Calculated properties

orthorhombic Au<sub>4</sub>Sn<sub>2</sub>BiSb (space group Fmmm, orthorhombic) / r²SCAN / density of electronic states g(E) within roughly 0.4 eV on either side of the Fermi level 0.446 states/eV per atom
triclinic Ge<sub>4</sub>H<sub>6</sub>Cl<sub>10</sub>Si<sub>4</sub> (space group P-1, triclinic) / HLE17 (remark: doubtful) / CBM effective mass 2.88 m_0
Zr2IrCo (space group R-3m) / HSE06 / volume 17.4 Å^3/atom
UOsGa5 (space group P4/mmm) / optB88-vdW+SOC / total magnetic moment per atom 0.00 Bohr magnetons per atom
γ′-TiCo<sub>3</sub>, uniaxial strain ε = +2.4% along [111] / PBEsol / calculated energy gap 0.00 eV
orthorhombic ZrCrAs (space group Pnma, orthorhombic) / r2SCAN+rVV10 / formation energy per atom -0.83 eV per atom
orthorhombic Ti<sub>3</sub>Rh<sub>2</sub>Cu<sub>2</sub>Al (space group Pmm2, orthorhombic) / PBEsol / density of electronic states g(E) within roughly 0.2 eV on either side of the Fermi level 0.866 states/eV per atom
NbAlCo (space group P63/mmc), on the lattice of NbRuCo / PBEsol / elastic-constant Debye temperature T<sub>D</sub> 444.8 K
monoclinic Ge<sub>3</sub>Si<sub>3</sub>C<sub>2</sub> (space group Pm, monoclinic), under biaxial strain of +1% in the (001) plane / PBEsol / volume 16.2 Å^3/atom
MnCu4Hg5 (space group P4/mmm), +2.4% biaxial strain in the (001) plane / PBEsol / total magnetic moment per atom 0.37 Bohr magnetons per atom
rhombohedral Nb<sub>2</sub>CSe<sub>2</sub> (space group R-3m, rhombohedral), same cell size and shape as Nb<sub>2</sub>CS<sub>2</sub> / BEEF-vdW / density of electronic states g(E) within roughly 0.2 eV on either side of the Fermi level 0.242 states/eV per atom
trigonal NbW<sub>2</sub>S<sub>4</sub>Se<sub>2</sub> (space group P-3m1, trigonal) / rev-vdW-DF2 / density of electronic states g(E) within roughly 0.2 eV on either side of the Fermi level 0.443 states/eV per atom
rhombohedral NdHI<sub>2</sub> (space group R3m, rhombohedral) / rVV10 (remark: not the ground state) / density ρ 5.752 g/cc / average nearest-neighbor distance ⟨d<sub>NN</sub>⟩ 2.819 Å / a-axis lattice constant 4.156 Å / c 23.11 Å / Nd-site bond length averaged over the 3 nearest neighbours 2.399 Å
Mg2ScWO6 (space group R3), R3 order with 12% unlike pairs / WC (remark: doubtful: it includes the strain energy of another functional's geometry) / formation energy per atom -2.61 eV per atom
trigonal Al<sub>3</sub>B<sub>3</sub>Sb<sub>4</sub>As<sub>2</sub> (space group P3m1, trigonal) / PBEsol / bulk modulus 72 GPa
trigonal KNiO<sub>6</sub>I (space group P312, trigonal), uniaxial strain ε = +1.2% along [0001] / r²SCAN (remark: doubtful) / CBM effective mass 4.00 m_0
rhombohedral Ge<sub>6</sub>Si<sub>3</sub>C (space group R3m, rhombohedral) / TPSS (remark: doubtful: it includes the strain energy of another functional's geometry) / formation energy per atom 0.27 eV per atom
hexagonal ScHfNi<sub>4</sub>Al<sub>2</sub> (space group P-6m2, hexagonal) / SevenNet-l3i5 (machine-learned potential) / lowest q = 0 optical phonon frequency ν<sub>opt</sub> (minus sign if imaginary) 98.80 cm-1
rhombohedral WSn<sub>3</sub>S<sub>4</sub>Se<sub>4</sub> (space group R3m, rhombohedral) / SevenNet-l3i5 (machine-learned potential) / volume 25.9 Å^3/atom
orthorhombic SrHfS<sub>3</sub> (space group Cmcm, orthorhombic) / PBEsol / formation energy per atom -1.83 eV per atom
triclinic C<sub>4</sub>H<sub>10</sub>Br<sub>2</sub>CuN<sub>10</sub> (space group P-1, triclinic) / r2SCAN+D3(BJ) / total magnetic moment per atom 0.04 Bohr magnetons per atom
monoclinic MnTiVTe<sub>4</sub> (space group Cm, monoclinic) / PBEsol (remark: not the ground state) / density ρ 7.101 g/cc / average nearest-neighbor distance ⟨d<sub>NN</sub>⟩ 2.671 Å / a-axis lattice constant 13.90 Å / unit-cell edge length b 3.738 Å / c 6.770 Å / lattice parameter β (conventional cell) 118.0 °
trigonal GaAl<sub>2</sub>Sb<sub>3</sub> (space group P3m1, trigonal) / SevenNet-l3i5 (machine-learned potential) / volume 30.1 Å^3/atom
rhombohedral CdZn<sub>5</sub>S<sub>6</sub> (space group R3, rhombohedral) / WC / hole effective mass (harmonic mean over directions) 0.432 m_0
monoclinic Sn<sub>4</sub>GeSiC<sub>2</sub> (space group Pm, monoclinic), uniaxial strain ε = +1.5% along [100] / r²SCAN / density of electronic states g(E) within roughly 0.2 eV on either side of the Fermi level 0.192 states/eV per atom / E<sub>strained</sub> − E<sub>unstrained</sub> 2.060 meV atom⁻¹ / uniaxial tensile stress (negative in compression) 1.972 GPa
YHg2Ga2 (space group I4/mmm) / WC (remark: doubtful: it includes the strain energy of another functional's geometry) / formation energy per atom -0.39 eV per atom
monoclinic Au<sub>8</sub>Ag<sub>3</sub> (space group C2/m, monoclinic), under biaxial strain of -3% in the (001) plane / LDA / density of electronic states g(E) within roughly 0.4 eV on either side of the Fermi level 0.270 states/eV per atom
trigonal MgCd<sub>5</sub>S<sub>3</sub>Te<sub>3</sub> (space group P3m1, trigonal), same cell size and shape as MgHg<sub>5</sub>S<sub>3</sub>Te<sub>3</sub> / r²SCAN / Hill shear modulus 15.23 GPa / polycrystalline Young's modulus (Hill) 40.96 GPa / single-crystal elastic constant C11 65.01 GPa / single-crystal elastic constant C12 34.89 GPa / single-crystal elastic constant C13 29.79 GPa
triclinic BiNbO<sub>4</sub>, under biaxial strain of -0.5% in the (010) plane / PET-OMat-S (machine-learned potential) / volume 14.1 Å^3/atom [experiment: unstrained BiNbO4 (P-1): volume 13.55 Å³/atom (diffraction)]
monoclinic ScBi<sub>2</sub>AlGaN<sub>5</sub> (space group Cm, monoclinic) / r²SCAN / density ρ 7.054 g/cc / average nearest-neighbor distance ⟨d<sub>NN</sub>⟩ 2.024 Å / a-axis lattice constant 11.78 Å / unit-cell edge length b 3.339 Å / c 8.701 Å / lattice parameter β (conventional cell) 119.9 °
orthorhombic Zr<sub>4</sub>NiPd<sub>3</sub>Sb<sub>4</sub> (space group Fmm2, orthorhombic) / r2SCAN+rVV10 / density of electronic states g(E) within roughly 0.4 eV on either side of the Fermi level 0.731 states/eV per atom
tetragonal RuPt (space group P4/mmm, tetragonal) / HSE06 / density of electronic states g(E) within roughly 0.2 eV on either side of the Fermi level 0.895 states/eV per atom / mean magnitude of the group velocity on the Fermi surface 7.433 10⁵ m/s